Computed values

With r2SCAN+rVV10, we obtain for orthorhombic RbGdSiS4 [Pnma, No. 62] a S 3p electron count per atom (filled states) of 4.8 and a band center ε_3p − E_VBM of occupied S states of -1.96 eV.
Calculations on Ag6SnTe4 [Fmm2] with r2SCAN+rVV10 yield a mean atomic volume of 25.1 Å³/atom.
Calculations on monoclinic La3FeC4 [C2/m, No. 12] with r²SCAN yield a formation enthalpy of -0.24 eV per atom.
With r2SCAN+rVV10, we obtain for hexagonal Cs3AgPo [P63/m, No. 176] a mean Bader charge on cesium atoms of 0.68 e, a mean Bader charge on silver atoms of -0.62 e and a mean Bader charge on polonium atoms of -1.43 e.
Calculations on monoclinic K5TaO5 [C2/c, No. 15] with r²SCAN yield a principal component of the electric field gradient at the tantalum site of -23.7 ×10²¹ V/m², a Ta-site field-gradient asymmetry parameter of 0.09, a size of the Ta NMR quadrupolar coupling CQ of 1816 MHz and a highest nuclear quadrupole resonance frequency of tantalum of 389 MHz.
With r²SCAN, we obtain for Mg5Rh2Pd [Pbam] a nearest-neighbour bond length d(Mg–Pd) of 2.61 Å and a nearest-neighbour bond length d(Mg–Rh) of 2.72 Å.
With HSE, we obtain for hexagonal K2Pb3(CO3)3F2 [P63/mmc, No. 194] a theoretical band-gap energy of 4.64 eV. As measured, K2Pb3(CO3)3F2 (P63/mmc) has an optical gap of 4.32 eV (powder, UV-vis diffuse reflectance).
Calculations on orthorhombic Ba2Ag3Zn [Fmmm, No. 69] with r²SCAN yield a maximum ρλ over the transport axes of 27.7 ×10⁻¹⁶ Ω m².
With r²SCAN, we obtain for tetragonal Ir5Sn6Bi [I4mm, No. 107] a rigidity modulus of 67.2 GPa, a Young's modulus (Y) of 175 GPa, a Poisson ratio (ν) of 0.31, a calculated density of 12.8 g/cc, an inverse volume compressibility of 150 GPa and an AU of 0.24.
With r²SCAN, we obtain for orthorhombic Ac2InSbO7 [Imma, No. 74] an In 5s electron count per atom (filled states) of 0.5, a band center ε_5s − E_VBM of occupied In states of -4.36 eV, an In 5p electron count per atom (filled states) of 0.7, a band center ε_5p − E_VBM of occupied In states of -2.71 eV, an Ac 6d electron count per atom (filled states) of 1.0 and a band center ε_6d − E_VBM of occupied Ac states of -2.38 eV.
Calculations on RbMgMoF6 [Imma] with HSE yield a theoretical minimum direct energy gap of 4.10 eV.
Calculations on monoclinic Na4Ni5(PO4)2(P2O7)2 [P21/c, No. 14] with HSE yield a theoretical minimum direct energy gap of 5.19 eV.
With r2SCAN+rVV10 shifted to the HSE06 gap, we obtain for FrLiI2 [P4/nmm] a refractive index n (λ → ∞) of 1.84, an ε_inf of 3.38, an optical constant n at 589 nm of 1.88, a long-wavelength birefringence of 0.016, a double refraction for 589 nm light of 0.019 and a Vd of 27.
Calculations on orthorhombic NbPdPt6 [Fmmm, No. 69] with r²SCAN yield a principal component of the electric field gradient at the niobium site of 5.13 ×10²¹ V/m², a Nb-site field-gradient asymmetry parameter of 0.60, a size of the Nb NMR quadrupolar coupling CQ of 39.7 MHz, a highest nuclear quadrupole resonance frequency of niobium of 6.42 MHz, a principal component of the electric field gradient at the palladium site of 8.11 ×10²¹ V/m² and a Pd-site field-gradient asymmetry parameter of 0.34.
With r²SCAN, we obtain for Li2Ac3Tl4 [C2/m] a principal component of the electric field gradient at the lithium site of 0.21 ×10²¹ V/m², a Li-site field-gradient asymmetry parameter of 0.16, a size of the Li NMR quadrupolar coupling CQ of 0.202 MHz and a highest nuclear quadrupole resonance frequency of lithium of 0.101 MHz.
With r2SCAN+rVV10, we obtain for cubic Rb2TiAt6 [Fm-3m, No. 225] an E(VB) − E(VB−1) of 0.00 eV.
Calculations on tetragonal TaSiP [P4/nmm, No. 129] with r²SCAN yield a rigidity modulus of 117 GPa, a Young's modulus (Y) of 291 GPa, a Poisson ratio (ν) of 0.24, a calculated density of 8.81 g/cc, an inverse volume compressibility of 184 GPa and an AU of 0.40.
Calculations on CaSc3Ru2 [P4/mmm] with r²SCAN yield a size of the Ru NMR quadrupolar coupling CQ of 35.0 MHz and a highest nuclear quadrupole resonance frequency of ruthenium of 10.5 MHz.
Calculations on monoclinic Ag3CuCl8 [C2/m, No. 12] with r2SCAN+U+rVV10 yield a mean atomic volume of 23.3 Å³/atom.
With r²SCAN, we obtain for tetragonal YPd4As2 [P42/mnm, No. 136] a mean atomic volume of 17.1 Å³/atom.
Calculations on tetragonal Sc4CuIn3 [P4/mmm, No. 123] with r²SCAN yield an interband contribution to ε2 at 3 eV of 13 and an interband contribution to ε2 at 5 eV of 11.
With r²SCAN, we obtain for orthorhombic LaY3 [Cmcm, No. 63] a theoretical band-gap energy of 0.00 eV.
Calculations on rhombohedral Nb3W2Mo2 [R-3m, No. 166] with r²SCAN yield a bulk elastic modulus of 244 GPa.
With r2SCAN+rVV10, we obtain for monoclinic Li(H2S)(SH) [C2/m, No. 12] a DOS effective mass md* of the conduction band of 0.66 mₑ, an effective density of states at the conduction band edge at 300 K of 1.4e+19 per cm³, an E_CB2 − E_CB1 of 0.24 eV, an effective hole mass of 1.8 mₑ, a mh* (DOS) of 6.5 mₑ and a valence band effective density of states Nv at 300 K of 4.2e+20 per cm³.